According to GW (G0W0@PBE), cubic BaF2 (Fm-3m) has a theoretical smallest direct gap of 9.765 eV. When BaF2 (Fm-3m) is measured, the smallest direct gap is 11.0 eV (far-UV reflectance).
According to HSE06 hybrid DFT, Rb2PtC2 (P-3m1) (on the lattice of Cs2PtC2) has a theoretical smallest direct gap of 1.587 eV.
At the GW (G0W0@PBE) level, zinc silicon nitride (R3m) shows a theoretical smallest direct gap of 2.010 eV.
According to DFT (PBEsol), B4 magnesium selenide (at 1.5 GPa) has a theoretical smallest direct gap of 2.639 eV. As measured, MgSe (zincblende, F-43m) at ambient pressure has a band gap of 4.0 eV.
At the GFN1-xTB (tight binding) level, β-copper(I) iodide (P63mc) shows a theoretical smallest direct gap of 2.697 eV. In the lab, CuI (F-43m) shows a band gap of 2.95 eV.
According to HSE06@PBE, cubic boron phosphide (at 20 GPa) has a theoretical smallest direct gap of 4.510 eV. As measured, BP (F-43m) has a smallest direct gap of 4.25 eV (film, photo- and electroreflectance).
At the B3LYP level, calcium magnesium nitride (P-3m1) shows a theoretical smallest direct gap of 3.892 eV. As measured, it has a band gap of 3.25 eV (powder, optical reflectance).
According to GLLB-SC, barium antimonate (P-31m) has a theoretical smallest direct gap of 5.759 eV.